PBE predicts that Ag2CeAs2 (P-3m1) has an atomic volume of 22.4 Å^3/atom. MACE-MPA-0 (machine-learned potential) predicts that Ti4C3N (Pm-3m) (remark: without LO-TO splitting) has a highest phonon wavenumber at q = 0 (without LO–TO splitting) of 602 cm-1. PBEsol gives SnGe (F-43m) an E_form of 0.03 eV per atom. LDA predicts that TiS2 (P-3m1) (+2.4% uniaxial strain along [1-100]) has a lowest optical-branch frequency at the BZ center (negative for an imaginary mode) of 186.6 cm-1. r2SCAN gives NbVC (P4/nmm) an E_form of -0.58 eV per atom. PBE predicts that A-site-ordered spinel CuGaCr4S8 (remark: doubtful) has a density of states within about 0.4 eV of the Fermi energy of 0.110 states/eV per atom and a spin polarization near the Fermi level of 41.56 %. PBEsol predicts that CdCu3Sn2O8 (Imm2) has a total magnetic moment per atom of 0.07 μ_B/atom. r2SCAN gives ZnInAlO4 (Imma) (-4.5% uniaxial strain along [010]) a strain energy per atom of 15.51 meV atom⁻¹ and a uniaxial stress σ (positive in tension) of -10.05 GPa. PW91 gives NaTlO2 (R-3m) an atomic volume of 14.3 Å^3/atom. PBE gives Mg6SSe4Te (P3m1) a K0 of 44 GPa. vdW-DF-cx gives TaVN2 (P-6) a density of states within about 0.4 eV of the Fermi energy of 0.237 states/eV per atom. TPSS predicts that SbBN2 (P-6m2) (remark: doubtful: it includes the strain energy of another functional's geometry) has an E_form of 1.54 eV per atom. Experimentally, TiNbCN (alloy, Fm-3m) has a Young's modulus of 460 GPa (sound velocity) and a Poisson's ratio of 0.22 (sound velocity). PET-MAD-S 1.6 (machine-learned potential) predicts that TiNbCN (Cm) has a Hill-averaged shear modulus GH of 154.7 GPa, a Young's modulus (Voigt–Reuss–Hill average) of 385.3 GPa, a Poisson's ratio (Hill) of 0.246, a longitudinal wave velocity of the polycrystalline aggregate of 8.339 km s⁻¹, an aggregate shear-wave velocity VS of 4.841 km s⁻¹ and a Debye temperature from elastic wave velocities of 730.5 K. PBEsol predicts that Ba2ZrPbO6 (P4/mmm) (+1% uniaxial strain along [110]) has a unit cell dimension a of 4.256 angstrom, a lattice parameter c of 8.425 angstrom, a calculated density of 7.282 g/cm3, a mean nearest-neighbour (NN) spacing of 2.278 angstrom, a minimum distance from O to its nearest neighbors of 2.058 angstrom and a longest O–X distance (X = first-shell neighbor) of 2.155 angstrom. PET-OMAD-S (machine-learned potential) predicts that Sn7Si5 (P3m1) (at 1 GPa) has an atomic volume of 27.4 Å^3/atom. PET-OMat-S (machine-learned potential) gives CoPdNi6 (P4/mmm) a lowest optical-branch frequency at the BZ center (negative for an imaginary mode) of 128.2 cm-1. PET-OMAD-S (machine-learned potential) predicts that ZnTiPt2 (Fm-3m) has an atomic volume of 14.7 Å^3/atom. PBEsol gives SrCaZr2O6 (Pmm2) a calculated density of 4.772 g/cm3, a mean nearest-neighbour (NN) spacing of 2.125 angstrom, a unit cell dimension a of 4.085 angstrom, a lattice parameter b of 8.174 angstrom, a lattice parameter c of 4.232 angstrom and an average nearest-neighbor distance at the 4-coordinate Ca site of 2.380 angstrom. PBEsol gives La2ScAlO6 (Fm-3m) (remark: doubtful) a hole eff. mass (directional harmonic avg.) of 0.989 mₑ. PBEsol predicts that SiGe (P6_3/mmc) (remark: doubtful) has a density of states within about 0.2 eV of the Fermi energy of 0.339 states/eV per atom. LDA gives Nb2AsP (Imm2) (remark: doubtful: it includes the strain energy of another functional's geometry) an E_form of -0.92 eV per atom. PBEsol gives In2AlSb3 (C222) an E_form of -0.08 eV per atom. r2SCAN gives Zn4Te3S (Cm) a conduction-band effective mass of 0.17 mₑ. PBE gives MnWSb2 (P-3m1) a calculated density of 9.704 g/cm3, a mean nearest-neighbour (NN) spacing of 2.737 angstrom, a unit cell dimension a of 4.029 angstrom, a lattice parameter c of 5.870 angstrom and an average nearest-neighbor distance at the 8-coordinate Mn site of 2.776 angstrom. PBEsol gives CsCuO2 (Cmcm) (-1.5% biaxial strain in the (001) plane) (remark: doubtful) an average electronic part of the relative permittivity of 4.159 and a polarization-averaged long-wavelength refractive index of 2.039. PBE gives CsTiF3 (Pm-3m) a theoretical band gap of 0.00 eV. mBJ predicts that Sc3InN4 (Pm-3m) (-0.8% biaxial strain in the (001) plane) (remark: doubtful: the result may have an error that comes from the set-up or the analysis) has a conduction-band effective mass of 0.46 mₑ. r2SCAN gives Sn2C3Si3 (Cm) a minimum distance from C to its nearest neighbors of 1.541 angstrom and a longest C–X distance (X = first-shell neighbor) of 2.246 angstrom. LAK predicts that GeSi9 (Cm) (+2% uniaxial strain along [010], other dimensions held) has a hole eff. mass (directional harmonic avg.) of 0.225 mₑ. rev-vdW-DF2 predicts that Al3B3N5As (P3m1) has a density of states within about 0.4 eV of the Fermi energy of 0.173 states/eV per atom. LAK predicts that kappa-Fe3AlC (remark: doubtful: it includes the strain energy of another functional's geometry) has an E_form of 0.27 eV per atom. PBEsol predicts that ThCu4Al8 (I4/mmm) has an E_form of -0.29 eV per atom.